Formula & Space group & Method & Remark & Maximum local magnetic moment [Bohr magnetons] & Magnetic polarization J [T] & Absolute DOS spin polarization at EF [%] & min(E_non-FM) − EFM [meV per magnetic atom] & measured \\
\hline
CeAuSb2 & P4/nmm & r2SCAN+rVV10 & the magnetic order is undecided & 0.83 & 0.09 & 76 & 2 & ordered moment = 1.8 μB (single crystal, for Ce, 2 K, neutron diffraction), saturation moment per atom = 0.4125 μB (single crystal, in a saturating field, along c, 1.5 K, vibrating sample magnetometry up to 30 T) \\
Heusler Co2MnSi & - & r2SCAN & - & 3.08 & 1.34 & 100 & 182 & ordered moment = 3.6 μB (L21, for Mn), saturation magnetisation = 1.256 T (L21) \\
Co5Si2B & I4/mcm & r2SCAN & - & 1.44 & 0.76 & 35 & 39 & - \\
Nb2IrTe6 & P-31m & r2SCAN+rVV10 & - & 0.59 & 0.06 & 57 & 6 & - \\